Calculated properties

Task: estimate the r2SCAN+rVV10 result for MgMnSe2 (space group #115).
Answer: pressure derivative of the highest mode frequency 6.9 cm-1/GPa, mode Grüneisen parameter of the highest-frequency phonon 1.22, minimum Grüneisen coefficient of vibrational modes with wavenumbers of at least 50 cm-1 -2.2 and bulk modulus B 53 GPa

Task: estimate the r²SCAN result for IrGe (space group #62).
Answer: pressure derivative of the highest mode frequency 1.7 cm-1/GPa, mode Grüneisen parameter of the highest-frequency phonon 1.17, minimum Grüneisen coefficient of vibrational modes with wavenumbers of at least 50 cm-1 1.15 and bulk modulus B 181 GPa

Measurements on Ni3V2O8 (Cmce) find a bulk modulus of 139 GPa (orthorhombic, kagome staircase, 298 K, third-order Birch-Murnaghan fit, hydrostatic data to 7.6 GPa, high-pressure powder XRD).
Q: What does r2SCAN+U give for nickel orthovanadate (space group #64)?
A: The pressure derivative of the highest mode frequency is 3.1 cm-1/GPa, the mode Grüneisen parameter of the highest-frequency phonon is 0.50, the minimum Grüneisen coefficient of vibrational modes with wavenumbers of at least 50 cm-1 is 0.1 and the bulk modulus B is 142 GPa.

Q: What does r2SCAN+rVV10 give for Te2SO7 (space group #31)?
A: The pressure derivative of the highest mode frequency is 0.6 cm-1/GPa, the mode Grüneisen parameter of the highest-frequency phonon is 0.02, the minimum Grüneisen coefficient of vibrational modes with wavenumbers of at least 50 cm-1 is -0.55 and the bulk modulus B is 38 GPa.

Task: estimate the r²SCAN result for HoAl3C3 (space group #194) (remark: In frozen waves, with the same functional and other k-points, the mode nearest to the one at 13i cm⁻¹ lies at 5, so that frequency is doubtful).
Answer: pressure derivative of the highest mode frequency 7.0 cm-1/GPa, mode Grüneisen parameter of the highest-frequency phonon 1.39, minimum Grüneisen coefficient of vibrational modes with wavenumbers of at least 50 cm-1 0.86 and bulk modulus B 170 GPa

Q: What does r²SCAN give for Pd2Al (space group #62)?
A: The pressure derivative of the highest mode frequency is 3.4 cm-1/GPa, the mode Grüneisen parameter of the highest-frequency phonon is 1.88, the minimum Grüneisen coefficient of vibrational modes with wavenumbers of at least 50 cm-1 is 1.5 and the bulk modulus B is 173 GPa.

As measured, ZrGeO4 (I41/a) has a bulk modulus of 238 GPa (high-pressure angle-dispersive powder X-ray diffraction).
Q: What does r²SCAN give for zirconium orthogermanate (space group #141)?
A: The pressure derivative of the highest mode frequency is 5.9 cm-1/GPa, the mode Grüneisen parameter of the highest-frequency phonon is 1.36, the minimum Grüneisen coefficient of vibrational modes with wavenumbers of at least 50 cm-1 is -9.2 and the bulk modulus B is 210 GPa.

Q: What does r²SCAN give for Ca2CuO3 (space group Immm)?
A: The pressure derivative of the highest mode frequency is 8.2 cm-1/GPa, the mode Grüneisen parameter of the highest-frequency phonon is 1.48, the minimum Grüneisen coefficient of vibrational modes with wavenumbers of at least 50 cm-1 is 0.5 and the bulk modulus B is 120 GPa.

Q: What does r²SCAN give for thortveitite (scandium pyrosilicate) (space group #12)?
A: The pressure derivative of the highest mode frequency is 5.2 cm-1/GPa, the mode Grüneisen parameter of the highest-frequency phonon is 0.76, the minimum Grüneisen coefficient of vibrational modes with wavenumbers of at least 50 cm-1 is -2.04 and the bulk modulus B is 171 GPa.

Task: estimate the r2SCAN+U result for Rb2NaVF6 (space group #166).
Answer: pressure derivative of the highest mode frequency 9.1 cm-1/GPa, mode Grüneisen parameter of the highest-frequency phonon 0.82, minimum Grüneisen coefficient of vibrational modes with wavenumbers of at least 50 cm-1 0.52 and bulk modulus B 48 GPa

Q: What does r²SCAN give for Y5Nb2O12 (space group C2/m)?
A: The pressure derivative of the highest mode frequency is 4.6 cm-1/GPa, the mode Grüneisen parameter of the highest-frequency phonon is 0.97, the minimum Grüneisen coefficient of vibrational modes with wavenumbers of at least 50 cm-1 is -0.1 and the bulk modulus B is 161 GPa.

Task: estimate the r²SCAN result for Hf2Ru3Sb2 (space group #160).
Answer: pressure derivative of the highest mode frequency 1.9 cm-1/GPa, mode Grüneisen parameter of the highest-frequency phonon 1.62, minimum Grüneisen coefficient of vibrational modes with wavenumbers of at least 50 cm-1 1.3 and bulk modulus B 188 GPa

Task: estimate the r²SCAN result for HoCoC2 (space group #38).
Answer: pressure derivative of the highest mode frequency 3.4 cm-1/GPa, mode Grüneisen parameter of the highest-frequency phonon 0.45, minimum Grüneisen coefficient of vibrational modes with wavenumbers of at least 50 cm-1 0.45 and bulk modulus B 176 GPa

In the lab, MnAs (P63/mmc) shows a bulk modulus of 28.8 GPa (single crystal, Reuss value from compliances measured by Dörfler and Bärner).
Q: What does r²SCAN give for α-manganese monoarsenide (space group #194)?
A: The pressure derivative of the highest mode frequency is 4.2 cm-1/GPa, the mode Grüneisen parameter of the highest-frequency phonon is 1.15, the minimum Grüneisen coefficient of vibrational modes with wavenumbers of at least 50 cm-1 is 1.0 and the bulk modulus B is 74 GPa.

Task: estimate the r²SCAN result for Fe2Co3 (space group #139).
Answer: pressure derivative of the highest mode frequency 1.8 cm-1/GPa, mode Grüneisen parameter of the highest-frequency phonon 1.21, minimum Grüneisen coefficient of vibrational modes with wavenumbers of at least 50 cm-1 1.21 and bulk modulus B 202 GPa

In the lab, CrB2 (P6/mmm) shows a bulk modulus of 240.2 GPa (single crystal, 300 K, rectangular parallelepiped resonance).
Task: estimate the r²SCAN result for CrB2 (space group P63/mmc).
Answer: pressure derivative of the highest mode frequency 5.1 cm-1/GPa, mode Grüneisen parameter of the highest-frequency phonon 1.39, minimum Grüneisen coefficient of vibrational modes with wavenumbers of at least 50 cm-1 1.12 and bulk modulus B 284 GPa

Q: What does r²SCAN give for PtIn6Ga2O8 (space group #225)?
A: The pressure derivative of the highest mode frequency is 5.8 cm-1/GPa, the mode Grüneisen parameter of the highest-frequency phonon is 1.34, the minimum Grüneisen coefficient of vibrational modes with wavenumbers of at least 50 cm-1 is -0.1 and the bulk modulus B is 144 GPa.

Q: What does r2SCAN+U give for MnSb2O4 (space group #135)?
A: The pressure derivative of the highest mode frequency is 5.6 cm-1/GPa, the mode Grüneisen parameter of the highest-frequency phonon is 0.36, the minimum Grüneisen coefficient of vibrational modes with wavenumbers of at least 50 cm-1 is -3.4 and the bulk modulus B is 47 GPa.

Q: What does r²SCAN give for Ti3NbC4 (space group Cmmm)?
A: The pressure derivative of the highest mode frequency is 3.2 cm-1/GPa, the mode Grüneisen parameter of the highest-frequency phonon is 1.16, the minimum Grüneisen coefficient of vibrational modes with wavenumbers of at least 50 cm-1 is 1.1 and the bulk modulus B is 275 GPa.

Task: estimate the r²SCAN result for Ag3ScF6 (space group #182).
Answer: pressure derivative of the highest mode frequency 11.4 cm-1/GPa, mode Grüneisen parameter of the highest-frequency phonon 0.94, minimum Grüneisen coefficient of vibrational modes with wavenumbers of at least 50 cm-1 -2.5 and bulk modulus B 47 GPa

Task: estimate the r2SCAN+U result for In2VO5 (space group #33).
Answer: pressure derivative of the highest mode frequency 3.2 cm-1/GPa, mode Grüneisen parameter of the highest-frequency phonon 0.72, minimum Grüneisen coefficient of vibrational modes with wavenumbers of at least 50 cm-1 -0.4 and bulk modulus B 182 GPa

Task: estimate the r²SCAN result for ordered ZnSe0.25S0.75 (space group #160).
Answer: pressure derivative of the highest mode frequency 5.5 cm-1/GPa, mode Grüneisen parameter of the highest-frequency phonon 1.22, minimum Grüneisen coefficient of vibrational modes with wavenumbers of at least 50 cm-1 -1.0 and bulk modulus B 75 GPa

In experiments on YB2C2 (P4/mbm), the bulk modulus is 116 GPa (polycrystal).
Task: estimate the r²SCAN result for YB2C2 (space group #127).
Answer: pressure derivative of the highest mode frequency 6.3 cm-1/GPa, mode Grüneisen parameter of the highest-frequency phonon 0.76, minimum Grüneisen coefficient of vibrational modes with wavenumbers of at least 50 cm-1 0.06 and bulk modulus B 162 GPa

Task: estimate the r²SCAN result for Nb3Co2Si (space group Fd-3m) (remark: In frozen waves, with the same functional and other k-points, the mode nearest to the one at 284 cm⁻¹ lies at 272, so that frequency is doubtful).
Answer: pressure derivative of the highest mode frequency 3.2 cm-1/GPa, mode Grüneisen parameter of the highest-frequency phonon 1.59, minimum Grüneisen coefficient of vibrational modes with wavenumbers of at least 50 cm-1 -0.4 and bulk modulus B 202 GPa